First-principles data

CoUP<sub>2</sub> (I4/mmm) by PBEsol -> density of states within about 0.2 eV of the Fermi level 1.273 states/eV per atom, spin polarisation near the Fermi level 38.02 %, shear modulus (Hill average) 76.78 GPa, Young's modulus (Hill average) 196.1 GPa, elastic constant C11 269.2 GPa, elastic constant C12 60.97 GPa
Pb4SSe2Te (I-42m) by LDA (remark: doubtful: the gap is so narrow that the bands may be inverted) -> mean electron effective mass 0.44 m_e
Sn<sub>5</sub>Se<sub>7</sub> (C2/m) by LDA -> calculated band gap 0.00 eV
PtRh<sub>7</sub> (Fmm2) by PET-OMat-S (machine-learned potential) (remark: without LO-TO splitting) -> highest zone-center phonon frequency 235 cm-1
InCsSe<sub>2</sub> (C2/c) by r2SCAN -> bulk modulus 12 GPa
In<sub>5</sub>Y<sub>4</sub>La (P4/mmm) by PBEsol -> volume 26.2 Å³/atom
PtAg<sub>4</sub> (R-3m) by LDA -> calculated band gap 0.00 eV
zircon-type scandium vanadate, -3.6% [001] uniaxial strain, lateral dimensions fixed by PET-MAD-S 1.6 (machine-learned potential) -> energy relative to the unstrained cell 16.63 meV/atom, uniaxial stress, positive in tension -13.19 GPa
PtCo<sub>2</sub>Fe<sub>9</sub> (P4/mmm) by LDA -> orbital moment of the most magnetic element 0.060 μB, Poisson's ratio (Hill average) 0.315, longitudinal speed of sound in a polycrystal 5.921 km/s, transverse speed of sound in a polycrystal 3.077 km/s, elastic Debye temperature 460.1 K
MoHf<sub>4</sub>N<sub>4</sub> (I4/m), using the Hf<sub>4</sub>ZrN<sub>4</sub> cell parameters by r2SCAN+SOC -> calculated band gap 0.00 eV
CdCa<sub>2</sub>O<sub>3</sub> (P-3m1), using the Ca<sub>2</sub>MgO<sub>3</sub> cell parameters by MACE-MPA-0 (machine-learned potential) -> bulk modulus 176 GPa
Ir<sub>6</sub>CrTi (P4/mmm) by PBEsol -> shear modulus (Hill average) 219.9 GPa, Young's modulus (Hill average) 542.6 GPa, elastic constant C11 660.1 GPa, elastic constant C12 121.8 GPa, elastic constant C13 235.3 GPa, elastic constant C33 550.1 GPa
SrV10O15 (Cmce), +3% uniaxial strain along [010] by PBEsol -> lattice constant a 11.30 Å, lattice constant b 9.816 Å, lattice constant c 9.177 Å, density 5.463 g/cm³, mean distance to the nearest neighbour 1.958 Å, shortest distance from O to its first shell of neighbours 1.877 Å; vs measured: SrV10O15 (Cmce): a = 11.574, b = 9.915, c = 9.324 Å (diffraction, on the paper's own axes)
CN (Pnnm), under 8 GPa pressure by HSE12s -> calculated smallest direct gap 6.513 eV, hole mass (harmonic mean over directions) 0.613 m_e
WZrN<sub>2</sub> (P-6), under biaxial strain of -1% in the (0001) plane by MACE-MPA-0 (machine-learned potential) -> energy relative to the unstrained cell 2.772 meV/atom, mean in-plane stress, positive in tension -3.938 GPa
Ga<sub>3</sub>ZnFe<sub>4</sub> (R-3m), [1-100] axis strained uniaxially by -2.4% by HISS -> calculated band gap 0.00 eV